Calculated properties

SCAN run on WCo2Al [Fm-3m], spins alternating (111) planes finished: net magnetic moment μ = 0.00 μB per atom
SevenNet-0+D3(BJ) (machine-learned potential) run on ZnGeN2 [R3m] finished: V/N = 11.7 Å^3/atom; vs experiment: ZnGeN2 (Pna21): volume 11.40 Å³/atom (diffraction)
r2SCAN+SOC run on HfSnO4 [P-4m2, #115] (remark: without LO-TO splitting) finished: highest phonon wavenumber at q = 0 (without LO–TO splitting) = 701 cm-1
AM05 run on In2GaAlP4 [I-4] finished: computed band-gap energy = 1.63 eV; vs experiment: Al0.25Ga0.25In0.5P (alloy, F-43m): band gap 2.25 eV (disordered alloy, at direct-indirect crossover composition)